Crystal & Symmetry & Functional & Result & measured \\
\hline
Mn$_2$O$_3$ & C2/c & a learned potential, which relaxed it where DFT didn't & relaxed volume (MLIP only) 10.16 Å³/atom; formation energy (MLIP relaxation, no DFT) -2.002 eV/atom; energy relative to competing phases after MLIP-only relaxation 37 meV atom⁻¹ & - \\
B$_2$O$_3$-II & - & r2SCAN meta-GGA & high-frequency dielectric constant ε$_∞$ (r2SCAN) 2.89 & - \\
Co2TiGa & Fm-3m & a learned potential, at 300 K with vibrations, on a structure that the potential relaxed and DFT didn't & volume at 300 K from a machine-learned potential including vibrational effects 12.36 Å³/atom & volume = 12.50 Å³/atom (diffraction) \\
ScMn2Ge2 & I4/mmm & r2SCAN meta-GGA & highest magnetic moment on any atom 3.30 μB; J$_s$ 0.00 T; absolute value of the spin polarization at E$_F$ 0.0 %; lowest energy among non-FM spin configurations, referenced to FM -42.9 meV per magnetic atom & - \\
zinc blende CoO & - & r2SCAN meta-GGA & volumetric mass density 5.46 g/cm³; E$_{coh}$ 4.90 eV/atom & CoO (Fm-3m): density = 6.44 g/cm³ (single crystal, 298 K), cohesive energy = 4.86 eV per atom (heats of formation) \\
Co2InSe4 & P-42m & r2SCAN meta-GGA & volumetric mass density 5.24 g/cm³; energy above the convex hull of competing phases 91 meV atom⁻¹; E$_{coh}$ 3.51 eV/atom; density of states at the Fermi level 0.33 per eV per atom & - \\
Ni$_3$Co$_3$S$_8$ & R$\bar{3}$m & r2SCAN meta-GGA & highest magnetic moment on any atom 1.87 μB; J$_s$ 0.13 T; absolute value of the spin polarization at E$_F$ 43 % & - \\
IrTeBr & P63mc & DD-r2SCANH with spin-orbit coupling & difference between the lowest direct and fundamental band gaps (E$_{dir}$ − E$_g$) in DD-r2SCANH 0.13 eV & - \\
Eu$_2$ScTaN$_4$ & P2/m & r2SCAN meta-GGA & G 130 GPa; Young's modulus E 314 GPa & - \\
NaBO2 & P21 & r2SCAN+rVV10 & bulk elastic modulus 69 GPa & - \\
Co$_7$Ga$_6$Ge$_2$ & R$\bar{3}$m & r2SCAN meta-GGA & theoretical band gap E$_g$ 0.00 eV & - \\
Th$_2$HfO$_6$ & P$\bar{3}$m1 & r2SCAN meta-GGA & magnetic moment per atom 0.00 μB per atom & - \\
Pd2Sn & Pnma & DFT (PBE) & formation energy from the elements -0.53 eV/atom & - \\
Cs3Cu3Sb2 & C2/m & HSEsol & magnetic moment per atom 0.04 μB per atom & - \\
GeS$_2$ & P4$_2$/nmc & rev-vdW-DF2 & theoretical monolayer E$_g$,dir − E$_g$ 0.24 eV; depth of the highest occupied state below the vacuum level in an isolated layer 5.78 eV; work function difference ΔΦ between the two faces of a free-standing layer 0.00 eV; theoretical E$_g$(monolayer) − E$_g$(bulk) 0.41 eV; 2D magnetization M$_{2D}$ of a freestanding layer 0 μB per nm² & - \\
NaScZrS4 & P21/m & r2SCAN meta-GGA & magnetic moment per atom 0.00 μB per atom & - \\